Computed values

Task: estimate the DFT (PBEsol) result for Hf2ZnAl3 [R-3m].
Answer: cell volume per atom 16.6 Å³ per atom

Q: What does HSEsol give for the (010) surface of CaLaCuTe3 [P21/m] (8.6 Å film)?
A: The ionisation energy is 5.20 eV.

Q: What does hybrid DFT (HSE06) give for Cd substituting for Hg (3-fold site) in BaHgSe2 [Pmc21] (6.25% Cd)?
A: The cell length a is 4.403 Å, the length of lattice vector b is 15.05 Å, the c-axis length is 7.688 Å, the average of the 3 shortest interatomic distances from the doping site is 2.633 Å and the change in cell volume per atom is -0.046 %.

Q: What does DFT (PBEsol) give for Sn2BiSbSe4S [Cm]?
A: The E_f is -0.33 eV per atom.

Q: What does DFT (PBEsol) give for nickel-site tin (Sn_Ni) (site 1 of 2) in CaNi4O8 [R-3m] (site fraction 1/8)?
A: The N(E) within ~0.4 eV of E_F is 0.504 states/eV per atom, the spin polarization near the Fermi level is 37.96 %, the net spin magnetization integrated over the cell is 3.767 μB and the largest on-site spin moment is 1.333 μB.

Task: estimate the hybrid DFT (HSE06) result for MgHgSe2 [P1].
Answer: computed largest energy gap near the Fermi level 1.717 eV and computed energy separation between the highest filled and lowest empty states 1.717 eV

Q: What does DFT (r2SCAN) give for neutral boron at an interstitial site (B_i) in WPt6Ni [P4/mmm] (32-atom supercell)?
A: The N(E) within ~0.4 eV of E_F is 0.761 states/eV per atom, the spin polarization near the Fermi level is -22.27 %, the net spin magnetization integrated over the cell is 3.671 μB and the largest on-site spin moment is 1.004 μB.

Task: estimate the rev-vdW-DF2 result for L12 Pt3Ag [Pm-3m].
Answer: N(E) within ~0.4 eV of E_F 0.853 states/eV per atom

Q: What does DFT (PBEsol) give for Ta6Al7 [R-3m]?
A: The bulk modulus is 168 GPa.

Task: estimate the MS1 result for chromium-site molybdenum (Mo_Cr) in CaCr2B6 [Immm] (site fraction 1/6).
Answer: N(E) within ~0.4 eV of E_F 0.391 states/eV per atom

Q: What does MS-B86bl give for Zr4TaNbSi4 [P4/m]?
A: The cell volume per atom is 17.6 Å³ per atom.

Q: What does SOGGA give for Cd4HgS4Se [Cm] (remark: doubtful: it includes the strain energy of another functional's geometry)?
A: The E_f is -0.48 eV per atom.

When SrZrO3 (Pnma) is measured, the volume is 13.79 Å³/atom (diffraction).
Q: What does hybrid DFT (HSE06) give for tetragonal SrZrO3 [I4/mcm]?
A: The cell volume per atom is 13.9 Å³ per atom.

Q: What does BEEF-vdW give for a neutral Ga vacancy in MnRuFeGa [R3m] (32-atom cell, from the pure elements) (remark: doubtful: it includes the strain energy of another functional's geometry)?
A: The formation enthalpy is 2.83 eV.

Task: estimate the DFT (r2SCAN) result for the (100) surface of Na2TlPO4 [I-42m] (14.1 Å film).
Answer: EA 3.17 eV

Q: What does DFT (PBEsol) give for a neutral Ni vacancy (next to 4 Ni and 6 Si) in PdNi7Ge2Si6 [Pm] (32-atom cell)?
A: The N(E) within ~0.4 eV of E_F is 0.311 states/eV per atom.

Q: What does N12 give for a (11-20)-oriented CaHgI2 surface [R-3m] (d_slab = 19.7 Å)?
A: The ionisation energy is 5.50 eV.

Task: estimate the DFT (PBEsol) result for CsCd4P2Bi [C2/m].
Answer: cell length a 7.715 Å, length of lattice vector b 4.455 Å, c-axis length 13.38 Å, density 6.279 g/cm3, mean NN distance 2.755 Å and mean Cs–neighbor distance (12 nearest neighbors) 3.780 Å

Task: estimate the hybrid DFT (HSE06) result for a neutral vacancy on the zinc sublattice (V_Zn) (site 1 of 3) in Ba4PdZn3 [Pmm2] (32-atom supercell, referenced to the pure elements) (remark: doubtful: it includes the strain energy of another functional's geometry).
Answer: formation enthalpy 0.54 eV

Task: estimate the WC result for a (001)-oriented Pt2SnBi surface [Pmmn] (d_slab = 14.8 Å).
Answer: work function φ 4.12 eV

Task: estimate the HSE03+SOC result for the (100) surface of W2GeSi3 [P21/m] (9.1 Å film) (remark: doubtful: it includes the strain energy of another functional's geometry).
Answer: γ_surf 2.46 J/m^2

Task: estimate the DFT (r2SCAN) result for vanadium-site tin (Sn_V) in V2PdAuS4 [P-3m1] (site fraction 1/8) (remark: doubtful).
Answer: N(E) within ~0.4 eV of E_F 0.370 states/eV per atom, spin polarization near the Fermi level 5.01 %, net spin magnetization integrated over the cell 1.336 μB and largest on-site spin moment 1.208 μB

Task: estimate the hybrid DFT (HSE06) result for a (010)-oriented Cs2Zn2STe2 surface [C2/m] (d_slab = 11.0 Å).
Answer: mean NN distance 2.706 Å, z_max − z_min of the slab's atomic positions 9.513 Å and smallest interatomic separation 2.230 Å

Task: estimate the DFT (r2SCAN) result for platinum-site nickel (Ni_Pt) in Ir3Pt [I4/mmm] (site fraction 1/8).
Answer: cell length a 3.850 Å, c-axis length 7.734 Å, average of the 12 shortest interatomic distances from the doping site 2.697 Å and change in cell volume per atom -0.877 %

Task: estimate the hybrid DFT (HSE06) result for neutral antisite aluminum on the titanium sublattice (Al_Ti) (next to 4 Al, 6 Nb and 4 Ti) in Ti3Nb2Al2 [R-3m] (28-atom supercell, referenced to the pure elements) (remark: doubtful: it includes the strain energy of another functional's geometry).
Answer: formation enthalpy -0.53 eV

Q: What does hybrid DFT (HSE06) give for Cm3CdO4 [Pm-3m] (remark: not the ground state; doubtful)?
A: The computed bandgap is 0.00 eV.

Q: What does DFT (LDA) give for a (010)-oriented Pb3SnS4 surface [P2_1/m] (d_slab = 10.3 Å) (remark: doubtful: it includes the strain energy of another functional's geometry)?
A: The γ_surf is 0.49 J/m^2.

When undoped Ag2CdSiS4 (Pmn21) is measured, the band gap is 2.56 eV (powder, diffuse reflectance).
Task: estimate the TPSSh result for As substituting for S (site 1 of 3) in Ag2CdSiS4 [Pmn21] (1 in 16) (remark: doubtful).
Answer: computed largest energy gap near the Fermi level 0.710 eV

Task: estimate the hybrid DFT (HSE06) result for a (11-20)-oriented RuCoNi2 surface [R-3m] (d_slab = 3.8 Å).
Answer: N(E) within ~0.2 eV of E_F 0.318 states/eV per atom, spin polarization near the Fermi level -25.73 % and largest on-site spin moment 2.283 μB

Q: What does N12 give for Co5Al4Ge [P4/mmm]?
A: The N(E) within ~0.4 eV of E_F is 0.534 states/eV per atom, the spin polarization near the Fermi level is 10.42 % and the largest on-site spin moment is 0.534 μB.

Task: estimate the DFT (PBEsol) result for a (010)-oriented Cd3Se2Te surface [Cc] (d_slab = 11.4 Å).
Answer: ionisation energy 5.52 eV

Task: estimate the DFT (PBEsol) result for a neutral Al-on-Rh antisite in RhCo3Al4 [P4/mmm] (32-atom cell) (remark: doubtful).
Answer: N(E) within ~0.4 eV of E_F 0.495 states/eV per atom, spin polarization near the Fermi level 3.33 % and net spin magnetization integrated over the cell 0.981 μB